{"formula": "Ir7WN16(001) surface", "sg": "P1", "xc": "r2SCAN", "E_surf [J/m2]": 1.82}
{"formula": "LaN2", "sg": "C2/c", "case": "neutral missing N atom, N-rich", "xc": "r2SCAN", "defect formation enthalpy ΔHf [eV]": 0.11}
{"formula": "Pd5Zn2As", "sg": "Pbam", "case": "(110) surface", "xc": "r2SCAN", "E_surf [J/m2]": 1.23}
{"formula": "Ba2TaO4", "sg": "I4/mmm", "xc": "r2SCAN", "degree of elongation of the equilibrium particle shape": 1, "flatness of the Wulff construction": 1.78, "area fraction of the dominant facet family in the Wulff shape [%]": 43, "Wulff-averaged surface energy [J/m2]": 0.61, "energy of formation of a 5 nm nanocrystal [eV atom⁻¹]": -2.965, "sphericity of the equilibrium crystal shape": 0.87}
{"formula": "Sc3SbS(103) surface", "sg": "Pnma", "xc": "r2SCAN+rVV10", "E_surf [J/m2]": 1.29}
{"formula": "Bi2Fe4O9", "sg": "Pbam", "xc": "r2SCAN+U", "noncollinear (NCL) energy gain ΔE vs. the lowest collinear (CL) state [meV per magnetic atom]": 5.5, "energy gain of noncollinear order at fixed geometry [meV per magnetic atom]": 6.5, "noncoplanar stabilization energy relative to the most stable coplanar or collinear spin configuration [meV per magnetic atom]": 0.0, "stabilization energy of the most stable spin configuration found, collinear or not, relative to the trial's own configuration [meV per magnetic atom]": 5.5, "net magnetisation per magnetic atom with non-collinear spins allowed [μB]": 0.00, "magnetization allowing for noncollinear spins [T]": 0.00}
{"formula": "spinel Dy2CdS4", "case": "neutral missing S atom, S-rich", "xc": "r2SCAN+rVV10", "defect formation enthalpy ΔHf [eV]": 3.94}
{"formula": "Sb3Te2(01-18) surface", "sg": "R-3m", "xc": "r2SCAN", "r2SCAN molecular adsorption energy of H2O [eV]": -0.27}
{"formula": "Pd6Al", "sg": "R-3m", "xc": "r2SCAN+rVV10", "density [g/cm3]": 10.80, "formation energy ΔEcp relative to the most competing phases [meV atom⁻¹]": 80, "cohesive energy [eV atom⁻¹]": 4.66, "N(EF) [per eV per atom]": 0.77}
{"formula": "Al2TeS2(101) surface", "sg": "I41md", "xc": "r2SCAN+rVV10", "remark": "may be polar", "E_surf [J/m2]": 0.87}
{"formula": "TlScF6", "sg": "R-3", "xc": "r2SCAN+rVV10", "enthalpy of formation [eV atom⁻¹]": -3.13}
{"formula": "AuAlSe2", "sg": "P42/m", "xc": "r2SCAN+rVV10", "volume per atom [Å³/atom]": 27.5}
{"formula": "Sc2Cu2In(001) surface", "sg": "P4/mbm", "xc": "r2SCAN", "E_surf [J/m2]": 1.54}
{"formula": "AlB2-type ScB2", "xc": "r2SCAN", "density [g/cm3]": 3.67, "cohesive energy [eV atom⁻¹]": 6.36, "N(EF) [per eV per atom]": 0.283, "lab value": "density = 3.642 g/cm³ (AlB2 type)"}
{"formula": "La3Rh2", "sg": "R-3", "case": "neutral missing Rh atom, Rh-rich", "xc": "r2SCAN", "defect formation enthalpy ΔHf [eV]": 1.72}
{"formula": "ZrFe2Si2", "sg": "I4/mmm", "case": "element: Fe", "xc": "r2SCAN, calibrated", "isomeric shift of the ⁵⁷Fe Mössbauer line [mm/s]": 0.21}
{"formula": "Sr4V4O11", "sg": "Pm", "xc": "HSE06", "theoretical band gap [eV]": 1.28}
{"formula": "CaPbTe2", "sg": "I41/amd", "xc": "r2SCAN+rVV10", "density [g/cm3]": 6.25, "formation energy ΔEcp relative to the most competing phases [meV atom⁻¹]": 13, "cohesive energy [eV atom⁻¹]": 3.76}
{"formula": "Sc2HfN3", "sg": "Immm", "case": "neutral missing N atom, N-rich", "xc": "r2SCAN", "defect formation enthalpy ΔHf [eV]": 4.55}
{"formula": "alpha-NbO2", "xc": "HSE06", "enthalpy of formation [eV atom⁻¹]": -2.65, "lab value": "formation enthalpy = -796 kJ/mol (298 K, thermochemical tables)"}
{"formula": "antiperovskite MgCo3C(110) surface", "sg": "Pm-3m", "xc": "r2SCAN", "electron work function [eV]": 4.35}
{"formula": "Pb2ZrTiO6", "sg": "P4mm", "xc": "r2SCAN+rVV10", "modulus of rigidity (G) [GPa]": 53, "Young modulus [GPa]": 139, "lab value": "PbZr0.5Ti0.5O3 (alloy): shear modulus = 30 GPa (ceramic, sample possibly porous)"}
{"formula": "La3V2N6(001) surface", "sg": "I4/mmm", "case": "slab: large", "xc": "learned potential, on a structure that it relaxed and DFT didn't", "MLIP adsorption energy of O (MLIP-relaxed structure, no DFT relaxation) [eV]": 0.218}
{"formula": "Mg4Nb2O9", "sg": "P-3c1", "xc": "r2SCAN, at 300 K with vibrations", "r2SCAN volume at 300 K including vibrational effects [Å³/atom]": 10.90, "lab value": "volume = 10.79 Å³/atom (diffraction)"}